DFT results

formula	symmetry	case	functional	remark	result	measured
(001) Pd2NbAl surface	P4/mmm, no. 123	-	DFT-r2SCAN	-	work function φ 4.26 eV	-
TlNbS2	P-6m2, no. 187	-	DFT-r2SCAN	-	net magnetization 0.00 μB per atom	-
hexagonal antiperovskite Ba3BiN	-	-	DFT-r2SCAN	-	highest principal lattice thermal conductivity (LTC) at 300 K from an r2SCAN phonon BTE calculation 2.36 W/m-K	-
AsTe2	C2/m, no. 12	-	rev-vdW-DF2	-	net magnetization 0.00 μB per atom	-
monoclinic AlNbO4	C2/m	-	MPB, on r2SCAN with the gap of HSE06	-	min. pitch of two adjacent waveguides operating at 1550 nm 2479 nm	-
(210) Ba4SrBi3O12 surface	Im-3m, no. 229	-	DFT-r2SCAN	perhaps lowered by a distortion	surface formation energy 0.75 J m⁻²	-
GaS	R-3m, no. 166	-	DD-r2SCANH with spin-orbit coupling	-	calculated bandgap energy 2.83 eV	GaS (3-layer polytype, R-3m): band gap 2.55 eV (film, room-temperature photoluminescence)
(110) Ta3B2 surface	P4/mbm, no. 127	-	DFT-r2SCAN	-	surface formation energy 3.57 J m⁻²	-
SiTe	Cmc2_1, no. 36	-	HSE06+D3	-	calculated minimum direct energy gap 1.26 eV; ρ_calc 4.89 g/cm^3; decomposition energy (negative if stable) 40 meV atom⁻¹	-
PaPd9In2	P4/mmm, no. 123	-	DFT-r2SCAN	-	net magnetization 0.00 μB per atom	-
BaCdOTe	P6_3mc, no. 186	-	a fit to the RPA's screening (on r2SCAN's bands)	-	inverse screening length 1.19 Å⁻¹	-
La2B3C2	Cmmm, no. 65	-	DFT-r2SCAN	-	net magnetization 0.00 μB per atom	-
Mn3Zn11	Immm, no. 71	-	DFT-r2SCAN	-	formation energy from the elements -0.03 eV atom⁻¹	-
K4ZnF6	R-3c, no. 167	-	DFT-r2SCAN	-	shear modulus 20 GPa; modulus of elasticity 51 GPa	-
Sr2La2MgTi3O12	P1, no. 1	-	DFT-HSE06	-	calculated bandgap energy 3.59 eV	-
AgMg2GaTe4	I-42m, no. 121	temperature: 300, grain: 2	r2SCAN+rVV10	-	lattice thermal conductivity along the c axis at 300 K (BTE, r2SCAN) 2.46 W/m-K	-
zinc-blende CdTe	F-43m, no. 216	-	perturbation theory (r2SCAN)	-	clamped-ion permittivity ε_∞ used for AMSET transport calculations 7.5	-
(20-21) Ni2NbGa surface	P6_3/mmc, no. 194	-	DFT-r2SCAN	-	surface formation energy 2.53 J m⁻²	-
V2GaN	P6_3/mmc, no. 194	-	DFT-r2SCAN	-	ρ_calc 6.61 g/cm^3; decomposition energy (negative if stable) 7 meV atom⁻¹; E_coh 5.11 eV atom⁻¹; DOS at the Fermi level 0.68 per eV per atom	-
Fe2Pt	I41/amd	(112) surface	DFT-r2SCAN	-	surface formation energy 2.13 J m⁻²	-
CaB2C2	I4/mcm, no. 140	-	r2SCAN with the gap of HSE06, with independent particles	-	k (film, λ = 193 nm) 0.65; film refractive index at 193 nm 2.19	-
CsLa2CuSe4	Cmcm, no. 63	-	DFT-r2SCAN	-	ρ_calc 5.38 g/cm^3; decomposition energy (negative if stable) -20 meV atom⁻¹; E_coh 4.66 eV atom⁻¹	-
MgHgZn2O4	I-42m, no. 121	-	Boltzmann equation in r2SCAN	-	wave-like tunneling fraction of the lattice thermal conductivity at 300 K calculated with r2SCAN 4.46 %; max-to-min anisotropy ratio of the phonon thermal conductivity at 300 K from r²SCAN BTE calculations 1.65; κ_lat along the lowest-conductivity axis (T = 300 K, BTE, r²SCAN) 2.94 W/m-K; mean relative phonon linewidth at 300 K (r2SCAN) 2.1 %; isotropic average of the lattice thermal conductivity tensor at 300 K (Boltzmann transport, r2SCAN meta-GGA) 4.21 W/m-K	-
Bi2SnTe4	R-3m, no. 166	temperature: 600, bands: hse06, doping: 20	Boltzmann transport at a constant relaxation time (r2SCAN's bands fitted to HSE06's, with spin-orbit coupling)	-	power factor S²σ at optimal hole doping at 600 K for a relaxation time of 10 fs 52.1 μW/(cm K²); maximum p-type power factor along the best axis at 600 K (τ = 10 fs) 52.9 μW/(cm K²); thermoelectric power factor (PF) anisotropy ratio, best/worst axis, with hole doping optimised for the best axis (T = 600 K) 1.0	-